First-principles data

Compound, Space group, System, Method, Remark, Result, expt.
zinc-blende BP, -, -, PET-OMAD-S (machine-learned potential), -, bulk modulus 159 GPa, bulk modulus 173 GPa
C11b Cr2Al, "I4/mmm, tetragonal", "+2% uniaxial strain along [110], other dimensions held", PBE, without LO-TO splitting, highest zone-center phonon frequency 372 cm⁻¹, -
Pt4Au3Ag2Sn3, P-3m1, at 3 GPa, optB88-vdW, -, computed band gap 0.00 eV, -
Fe5Pt3Ni2, "P4/mmm, tetragonal", -, SevenNet-0 (machine-learned potential), -, shear modulus (Hill average) 61.35 GPa; Young's modulus (Hill average) 166.4 GPa; elastic constant C11 280.2 GPa; elastic constant C12 133.8 GPa; elastic constant C13 157.5 GPa; elastic constant C33 284.4 GPa, -
Sn3PO4F3, "R3, rhombohedral", -, LDA, -, hole mass (harmonic mean over directions) 2.506 m_e, -
GeSnS4, -, sheet, HSE06+D3(BJ), -, computed smallest direct gap 2.017 eV, -
GeSSe, P3m1, -, r2SCAN+D3(BJ), -, mean electron effective mass 0.36 electron masses, -
L10 FeNi, -, -, PBEsol, -, lowest optical phonon at the zone centre (negative if imaginary) 214.2 cm⁻¹, -
rock-salt YSb, "Fm-3m, cubic", -, PBE, -, "density of states within about 0.2 eV of the Fermi level 0.144 states/eV per atom; Drude plasma energy (mean over directions) 2.506 eV; resistivity times mean free path, ρλ (mean over directions) 56.50 10⁻¹⁶ Ω m²", -
MoSi4C5, P3m1, +3% uniaxial strain along [0001], PW91, -, density of states within about 0.2 eV of the Fermi level 0.194 states/eV per atom, -
NbOTe, "Pmn2_1, orthorhombic", -, rSCAN, -, density of states within about 0.2 eV of the Fermi level 0.615 states/eV per atom, -
ErCoAgB2, "I-4m2, tetragonal", -, PBEsol, -, net magnetic moment 0.53 μB per atom, -
PbGe3, "C2/m, monoclinic", -, LDA, -, density of states within about 0.2 eV of the Fermi level 0.135 states/eV per atom, -
Pb3Cd2Se5, C2/m, -2% biaxial strain in the (001) plane, HSE06@PBE, -, computed smallest direct gap 1.353 eV, -
ordered AlSe0.5S0.5, "R3m, rhombohedral", -, PET-MAD-S 1.6+D3(BJ) (machine-learned potential), -, formation energy -0.93 eV per atom, -
GdPt4In, "F-43m, cubic", -0.75% biaxial strain in the (001) plane, PBEsol, -, volume 17.9 Å³ per atom, -
ordered WS0.5Se1.5, "P-3m1, trigonal", P-3m1 order with 5% unlike pairs, SevenNet-l3i5+D3(BJ) (machine-learned potential), -, volume 19.4 Å³ per atom, -
Co4Hf4Si7, "I4/mmm, tetragonal", -, PBE, -, volume 13.9 Å³ per atom, -
ordered Mg0.5Zn0.5Se, "P3m1, trigonal", +2.25% uniaxial strain along [0001], PBEsol, -, computed band gap 1.50 eV, -
InGaTe2, R3m, -, PBE+D3(BJ), -, volume 32.5 Å³ per atom, -
RuNiCu, P3m1, on the lattice of CoNiCu, PBEsol, -, "density of states within about 0.2 eV of the Fermi level 0.999 states/eV per atom; Drude plasma energy (mean over directions) 6.740 eV; Drude plasma energy (in the basal plane) 7.205 eV; Drude plasma energy (along c) 5.698 eV; resistivity times mean free path, ρλ (mean over directions) 5.812 10⁻¹⁶ Ω m²; resistivity times mean free path, ρλ (in the basal plane) 5.064 10⁻¹⁶ Ω m²", -
Ag5CdAl2, "Pmm2, orthorhombic", -, r2SCAN, -, volume 17.1 Å³ per atom, -
Co2Ni3Si10, Immm, +1.5% uniaxial strain along [100], LDA, "doubtful: the average over energy may be far from the value at the Fermi level itself, and can even change the other way", density of states within about 0.4 eV of the Fermi level 0.180 states/eV per atom, -
C13Si3, "P3m1, trigonal", -, MACE-MPA-0 (machine-learned potential), -, lowest optical phonon at the zone centre (negative if imaginary) 62.19 cm⁻¹, -
YScGaN3, "Imm2, orthorhombic", at 10 GPa, GLLB-SC, -, hole mass (harmonic mean over directions) 0.591 m_e, -
ordered Ge0.5Si0.5O2, "Cm, monoclinic", Cm order with 25% unlike pairs, PBE, -, density 2.394 g/cm³; mean distance to the nearest neighbour 1.693 Å; lattice constant a 10.28 Å; lattice constant b 10.20 Å; lattice constant c 9.920 Å; β of the conventional cell 118.5 °, -
InGaAl2Sb4, P-4m2, -, RPBE, -, volume 32.6 Å³ per atom, -
Ti2AgCu, "P4mm, tetragonal", -0.75% biaxial strain in the (001) plane, r2SCAN, -, computed band gap 0.00 eV, -
InAlB2N4, Pm, -, HSE06@PBE, -, computed smallest direct gap 2.169 eV, -
AlTaO4, "Pbcn, orthorhombic", -3% biaxial strain in the (100) plane, PET-OMat-S (machine-learned potential), -, volume 9.9 Å³ per atom, unstrained AlTaO4 (Pbcn): volume 10.06 Å³/atom (diffraction)
Co2PGe, "P-6m2, hexagonal", -, PBEsol, -, density 7.469 g/cm³; mean distance to the nearest neighbour 2.296 Å; lattice constant a 3.379 Å; lattice constant c 4.979 Å; mean distance from the Ge site to its 6 nearest neighbours 2.354 Å, -
Fe3AlH, Pm-3m, no spin, PBEsol, -, volume 9.0 Å³ per atom, -